- CoCs2O3 [#63]: r2SCAN+U volume per atom 22.4 A^3/atom
- HfHg2Cl6 [#2]: HSE06+D3 volume per atom 26.4 A^3/atom
- NaLi2Pd3 [R3m]: r2SCAN volume per atom 16.5 A^3/atom
- ZnB28N28 [#150]: r2SCAN+D4 volume per atom 10.9 A^3/atom
- HgCuSCl [#51]: r2SCAN+D4 volume per atom 22.3 A^3/atom [observed: HgCuSCl (Pbam): volume 22.36 Å³/atom (diffraction)]
- Au5Ag [#123]: r2SCAN volume per atom 17.5 A^3/atom
- TcZrSc [#129]: r2SCAN+rVV10 volume per atom 19.8 A^3/atom
- GeCl [#194]: vdW-DF3-opt2 volume per atom 31.1 A^3/atom
- Sc2CSb [P63/mmc]: r2SCAN volume per atom 18.0 A^3/atom
- RePS [#31]: vdW-DF3-opt2 volume per atom 15.2 A^3/atom
- Li2CdO2 [P-4m2]: r2SCAN+D4 volume per atom 11.0 A^3/atom
- Hg3NbF6 [P-31m]: rev-vdW-DF2 volume per atom 17.3 A^3/atom
- Ti2AlN3 [#139]: r2SCAN volume per atom 9.1 A^3/atom
- Ru2CaP2 [#139]: PBEsol volume per atom 15.7 A^3/atom
- Bi2CaBa [#11]: r2SCAN+rVV10 volume per atom 38.7 A^3/atom
- ZrBa2S4 [#139]: r2SCAN+rVV10 volume per atom 27.7 A^3/atom